DFT results

Formula & Space group & Method & Atomic volume [Å³/atom] & experiment \\
\hline
LaNb$_3$O$_6$ & R$\bar{3}$ & r²SCAN & 15.4 & - \\
FeO & P4$_2$/mmc & r²SCAN & 11.5 & FeO (R-3m): volume 10.07 Å³/atom (8 K, diffraction) \\
Mg$_3$MnS$_4$ & Pm$\bar{3}$m & r²SCAN & 17.5 & - \\
HTi$_4$ & Pm$\bar{3}$m & r²SCAN & 14.1 & - \\
Se$_4$TaTl$_3$ & I$\bar{4}$3m & HSE06 & 32.2 & - \\
AgKSe$_3$Zr & Cmcm & PBE & 26.3 & - \\
FeO$_3$Ti & P1 & r2SCAN+U & 10.6 & FeO3Ti (R-3): volume 10.53 Å³/atom (diffraction) \\
Si$_3$U$_4$ & C2/m & PBE & 18.3 & - \\
SeSn & P4$_1$2$_1$2 & r²SCAN & 27.7 & SeSn (Fm-3m): volume 27.27 Å³/atom (diffraction) \\
Na2MgMnO4 & P2/m & r2SCAN+U & 10.1 & - \\
ThAgIn & P63mc & PBE & 26.9 & - \\
Cs$_2$Pd$_3$Se$_4$ & Fmmm & PBE & 31.0 & - \\